Calculations on monoclinic Mg3Ag8 (space group C2/m) with DFT (r2SCAN) yield a states at the Fermi level per eV per atom of its element (Ag 4d) of 0.033.
Calculations on L21 MgNi2Sb with DFT (r2SCAN) yield a volume of 14.3 Å³/atom. When it is measured, the volume is 13.84 Å³/atom (diffraction).
With DFT (r2SCAN), we obtain for tetragonal Mn6NiPdN2 (space group P4/mmm) a bulk modulus of 137 GPa.
With r²SCAN+SOC, we obtain for orthorhombic Mg8B5N10I (space group Imma) a valence spin splitting of 0.00 meV, a valence spin splitting coefficient α of 0.00 eV Å, a conduction spin splitting of 0.00 meV and a conduction spin splitting coefficient α of 0.00 eV Å.
With r²SCAN+rVV10, we obtain for tetragonal MgSnGeBr6 (space group P42nm) a nearest neighbours (Mg–Br) of 2.68 Å, a nearest neighbours (Ge–Br) of 2.74 Å and a nearest neighbours (Sn–Br) of 2.93 Å.
With DFT (r2SCAN), we obtain for tetragonal NiCu3Zn4 (space group P4/mmm) an interband ε2 (0.5 eV) of 56, an interband ε2 (0.75 eV) of 26, an interband ε2 (1 eV) of 15, an interband ε2 (1.25 eV) of 9.6, an interband ε2 (1.5 eV) of 6.8 and an interband ε2 (2 eV) of 5.9.
Calculations on cubic perovskite thallium magnesium trifluoride with DFT (r2SCAN) yield a volume of 13.6 Å³/atom.
With hybrid DFT (HSE06), we obtain for rhombohedral RbCdAsO4 (space group R-3) a theoretical band gap of 4.11 eV.